Simulation summary

Calculations on Li2O2 in P-62m (element: Li) with harmonic phonons in HSE06 (as a correction to r2SCAN's) yield a wavenumber of the lowest-lying q = 0 optical phonon at the HSE06 level (negative for an unstable mode) of 88 cm⁻¹, a highest Γ-point phonon frequency without LO-TO splitting (HSE06) of 959 cm⁻¹, a lowest phonon frequency at cell-doubling wavevectors (HSE06, negative if imaginary) of 76 cm⁻¹, a HSE06 most negative phonon frequency (0 if no imaginary modes) of 0 cm⁻¹, a HSE06 maximum phonon frequency ω_max of 959 cm⁻¹ and an average vibrational frequency calculated with the HSE06 hybrid functional of 398 cm⁻¹. Experiment gives Li2O2 (P63/mmc) a highest zone-centre phonon of 790 cm⁻¹ (powder, Raman).
With harmonic phonons in HSE06 (as a correction to r2SCAN's), we obtain for AlVO4 in C2221 (element: V) a wavenumber of the lowest-lying q = 0 optical phonon at the HSE06 level (negative for an unstable mode) of 20 cm⁻¹, a highest Γ-point phonon frequency without LO-TO splitting (HSE06) of 1103 cm⁻¹, a lowest phonon frequency at cell-doubling wavevectors (HSE06, negative if imaginary) of 13 cm⁻¹, a HSE06 most negative phonon frequency (0 if no imaginary modes) of 0 cm⁻¹, a HSE06 maximum phonon frequency ω_max of 1104 cm⁻¹ and an average vibrational frequency calculated with the HSE06 hybrid functional of 452 cm⁻¹.
Calculations on SrRh2O4 in Pnma (element: Sr) with harmonic phonons in HSE06 (as a correction to r2SCAN's) yield a wavenumber of the lowest-lying q = 0 optical phonon at the HSE06 level (negative for an unstable mode) of 92 cm⁻¹, a highest Γ-point phonon frequency without LO-TO splitting (HSE06) of 643 cm⁻¹, a lowest phonon frequency at cell-doubling wavevectors (HSE06, negative if imaginary) of 49 cm⁻¹, a HSE06 most negative phonon frequency (0 if no imaginary modes) of 0 cm⁻¹, a HSE06 maximum phonon frequency ω_max of 652 cm⁻¹ and an average vibrational frequency calculated with the HSE06 hybrid functional of 377 cm⁻¹.
With harmonic phonons in HSE06 (as a correction to r2SCAN's), we obtain for ZrSiO4 in I41/amd a wavenumber of the lowest-lying q = 0 optical phonon at the HSE06 level (negative for an unstable mode) of 146 cm⁻¹, a highest Γ-point phonon frequency without LO-TO splitting (HSE06) of 1019 cm⁻¹, a lowest phonon frequency at cell-doubling wavevectors (HSE06, negative if imaginary) of 102 cm⁻¹, a HSE06 most negative phonon frequency (0 if no imaginary modes) of 0 cm⁻¹, an upper limit of the HSE06 phonon spectrum of 1116 cm⁻¹ and an average vibrational frequency calculated with the HSE06 hybrid functional of 481 cm⁻¹. Measurements on it find a highest zone-centre phonon of 1008 cm⁻¹ (zircon, tetragonal, Raman spectroscopy).
With harmonic phonons in HSE06 (as a correction to r2SCAN's), we obtain for Si2B2O7 in Pmn21 a wavenumber of the lowest-lying q = 0 optical phonon at the HSE06 level (negative for an unstable mode) of 90 cm⁻¹, a highest Γ-point phonon frequency without LO-TO splitting (HSE06) of 1380 cm⁻¹, a lowest phonon frequency at cell-doubling wavevectors (HSE06, negative if imaginary) of 55 cm⁻¹, a HSE06 most negative phonon frequency (0 if no imaginary modes) of 0 cm⁻¹, an upper limit of the HSE06 phonon spectrum of 1394 cm⁻¹ and an average vibrational frequency calculated with the HSE06 hybrid functional of 636 cm⁻¹.
Calculations on TiMoRuTe in P4/nmm (element: Te) with harmonic phonons in HSE06 (as a correction to r2SCAN's) yield a wavenumber of the lowest-lying q = 0 optical phonon at the HSE06 level (negative for an unstable mode) of 106 cm⁻¹, a highest Γ-point phonon frequency without LO-TO splitting (HSE06) of 296 cm⁻¹, a lowest phonon frequency at cell-doubling wavevectors (HSE06, negative if imaginary) of 73 cm⁻¹, a HSE06 most negative phonon frequency (0 if no imaginary modes) of 0 cm⁻¹, a HSE06 maximum phonon frequency ω_max of 339 cm⁻¹ and an average vibrational frequency calculated with the HSE06 hybrid functional of 189 cm⁻¹.
With harmonic phonons in HSE06 (as a correction to r2SCAN's), we obtain for K2CuAuS4 in Amm2 (element: Cu) a wavenumber of the lowest-lying q = 0 optical phonon at the HSE06 level (negative for an unstable mode) of 28 cm⁻¹, a highest Γ-point phonon frequency without LO-TO splitting (HSE06) of 404 cm⁻¹, a lowest phonon frequency at cell-doubling wavevectors (HSE06, negative if imaginary) of 20 cm⁻¹, a HSE06 most negative phonon frequency (0 if no imaginary modes) of 0 cm⁻¹, a HSE06 maximum phonon frequency ω_max of 407 cm⁻¹ and an average vibrational frequency calculated with the HSE06 hybrid functional of 180 cm⁻¹.
With harmonic phonons in HSE06 (as a correction to r2SCAN's), we obtain for LiH in F-43m a wavenumber of the lowest-lying q = 0 optical phonon at the HSE06 level (negative for an unstable mode) of 854 cm⁻¹, a highest Γ-point phonon frequency without LO-TO splitting (HSE06) of 854 cm⁻¹, an ω_min of primitive-cell-doubling phonons (HSE06, negative if imaginary) of 198 cm⁻¹, a HSE06 most negative phonon frequency (0 if no imaginary modes) of 0 cm⁻¹, a HSE06 maximum phonon frequency ω_max of 1173 cm⁻¹ and an average vibrational frequency calculated with the HSE06 hybrid functional of 634 cm⁻¹. Experimentally, LiH (Fm-3m) has a highest zone-centre phonon of 590.4 cm⁻¹ (zone-centre TO phonon).